Calculated properties

r²SCAN gives Cd2Sn2BiAs3 (C2) a lowest optical phonon at the zone centre (negative if imaginary) of 35.33 cm⁻¹.
r²SCAN gives trigonal In₄B₂P₃As₃ (P3m1) (at 4 GPa) a lowest optical phonon at the zone centre (negative if imaginary) of 25.05 cm⁻¹.
GGA-PBEsol gives tetragonal Nb₂W₂Si₇Ge (I4mm) a lowest optical phonon at the zone centre (negative if imaginary) of 150.9 cm⁻¹.
PET-MAD-S 1.6 (machine-learned potential) predicts that NaCl-type GaTe (+2.25% shear strain between [001] and [110]) has a lowest optical phonon at the zone centre (negative if imaginary) of 64.56 cm⁻¹.
HSE predicts that hexagonal AlAuZr (P6₃/mmc) (+1.5% uniaxial strain along [11-20]) has a lowest optical phonon at the zone centre (negative if imaginary) of -117.5 cm⁻¹.
r²SCAN gives chalcopyrite SnCdP₂ (+4.5% shear strain between [110] and [001]) a lowest optical phonon at the zone centre (negative if imaginary) of 59.49 cm⁻¹.
AM05 predicts that half-Heusler ZrPdGe (F-43m) has a lowest optical phonon at the zone centre (negative if imaginary) of 188.0 cm⁻¹ and a birefringence (extraordinary less ordinary index) of 0.000.
r²SCAN gives tetragonal GaIn₄As₄Sb (I4̄m2) a lowest optical phonon at the zone centre (negative if imaginary) of 37.09 cm⁻¹.
rVV10 predicts that trigonal SnHf₂S₆ (P3̄m1) (at 0.5 GPa) has a lowest optical phonon at the zone centre (negative if imaginary) of 21.52 cm⁻¹.
r2SCAN+rVV10 gives AlGeTe3 (P-31m) (on the lattice of AlSiTe3) a lowest optical phonon at the zone centre (negative if imaginary) of 60.16 cm⁻¹.
GGA-PBEsol gives hexagonal Hf₄N₂AsSb (P6̄m2) a lowest optical phonon at the zone centre (negative if imaginary) of 75.46 cm⁻¹, a resistivity from phonons at 300 K (in the basal plane) of 30.09 μΩ cm, a resistivity from phonons at 300 K (along c) of 30.62 μΩ cm, an electron-phonon coupling constant λ of 0.396 and an electrons' mean free path at 300 K of 7.455 nm.
GGA-PBEsol predicts that monoclinic Ir₆TiHfSc₄ (C2/m) (-0.5% biaxial strain in the (100) plane) has a lowest optical phonon at the zone centre (negative if imaginary) of 68.32 cm⁻¹.
r²SCAN predicts that cubic AlNiRuMn (F4̄3m) (+2.25% uniaxial strain along [001]) has a lowest optical phonon at the zone centre (negative if imaginary) of 199.6 cm⁻¹.
HSE gives monoclinic MgCu₂SiS₄ (Pc) a lowest optical phonon at the zone centre (negative if imaginary) of 65.54 cm⁻¹.
r2SCAN+D3(BJ) predicts that monoclinic InBiSb₂S₆ (Cm) (at 2 GPa) has a lowest optical phonon at the zone centre (negative if imaginary) of 54.25 cm⁻¹.
r²SCAN gives trigonal SnNi₂MnSc₂ (P3̄m1) a lowest optical phonon at the zone centre (negative if imaginary) of 100.4 cm⁻¹.
GGA-PBEsol gives LaNi (R-3m) a lowest optical phonon at the zone centre (negative if imaginary) of 43.58 cm⁻¹.
HSE predicts that monoclinic BaGeAs₂O₈ (C2/m) (+1% biaxial strain in the (001) plane) has a lowest optical phonon at the zone centre (negative if imaginary) of 50.56 cm⁻¹.
GGA-PBEsol predicts that tetragonal Pd₃Sc₂Mg (P4/mmm) (+1.2% uniaxial strain along [110]) has a lowest optical phonon at the zone centre (negative if imaginary) of 81.90 cm⁻¹.
r2SCAN+rVV10 predicts that SiSeH2 (Cm) has a lowest optical phonon at the zone centre (negative if imaginary) of 74.01 cm⁻¹.
MACE-MPA-0+D3(BJ) (machine-learned potential) predicts that zinc-blende BeTe (+1.5% shear strain between [110] and [001]) has a lowest optical phonon at the zone centre (negative if imaginary) of 480.4 cm⁻¹.
r²SCAN gives cubic Fe₄YMg (F4̄3m) a lowest optical phonon at the zone centre (negative if imaginary) of 159.4 cm⁻¹.
r²SCAN gives hexagonal Ca₃As₂P (P6̄2m) (+1.5% uniaxial strain along [0001]) a lowest optical phonon at the zone centre (negative if imaginary) of 91.59 cm⁻¹.
PET-MAD-S 1.6+D3(BJ) (machine-learned potential) gives trigonal Zn₅MgS₃Se₃ (P3m1) a lowest optical phonon at the zone centre (negative if imaginary) of 32.66 cm⁻¹.
GGA-PBEsol gives rhombohedral AuBa₂Si (R3m) a lowest optical phonon at the zone centre (negative if imaginary) of 57.44 cm⁻¹, a resistivity from phonons at 300 K (in the basal plane) of 66.64 μΩ cm, a resistivity from phonons at 300 K (along c) of 134.8 μΩ cm, an electron-phonon coupling constant λ of 0.546 and an electrons' mean free path at 300 K of 4.184 nm.
HSE predicts that Cu3As2O8 (P-1) (remark: not the ground state) has a lowest optical phonon at the zone centre (negative if imaginary) of 92.32 cm⁻¹.
GGA-PBEsol predicts that δ-TaNO (-4.5% biaxial strain in the (001) plane, other dimensions held) has a lowest optical phonon at the zone centre (negative if imaginary) of -123.1 cm⁻¹.
r²SCAN gives trigonal Ga₂In₂NSb₃ (P3m1) (+3.6% shear strain between [11-20] and [0001]) a lowest optical phonon at the zone centre (negative if imaginary) of 28.41 cm⁻¹.
PET-OMat-S (machine-learned potential) predicts that Ir5RhSi4 (C2/m) (+3.6% biaxial strain in the (001) plane) has a lowest optical phonon at the zone centre (negative if imaginary) of 55.32 cm⁻¹.
rev-vdW-DF2 predicts that rhombohedral BN (+1% uniaxial strain along [11-20]) has a lowest optical phonon at the zone centre (negative if imaginary) of 741.6 cm⁻¹, a mean lattice thermal conductivity at 300 K of 291.1 W/(m K), a lattice thermal conductivity across the c axis at 300 K of 432.0 W/(m K) and a mean lattice thermal conductivity at 300 K with a single isotope of each element of 340.2 W/(m K). Measurements on unstrained BN (F-43m) find a thermal conductivity of 760 W/(m K) (300 K). Measurements on unstrained BN (hexagonal, P63/mmc) find a thermal conductivity of 390 W/(m K) (in the basal plane, 298 K, bulk).
r²SCAN predicts that tetragonal Al₂CuAgSe₄ (I4̄) has a lowest optical phonon at the zone centre (negative if imaginary) of 43.34 cm⁻¹.
GGA-PBEsol gives hexagonal ZnS (P6₃mc) (at 5 GPa) a lowest optical phonon at the zone centre (negative if imaginary) of 19.37 cm⁻¹, a mean electronic relative permittivity of 6.087, a long-wavelength refractive index (mean over directions) of 2.467 and a birefringence (extraordinary less ordinary index) of 0.004. Measurements on ZnS (phase not stated) at ambient pressure find a refractive index of 2.3 (approximate). Measurements on ZnS (wurtzite, P63mc) at ambient pressure find a size of the birefringence of 0.004 (single crystal, at 1400 nm). Measurements on ZnS (zincblende, F-43m) at ambient pressure find an electronic permittivity of 5.14.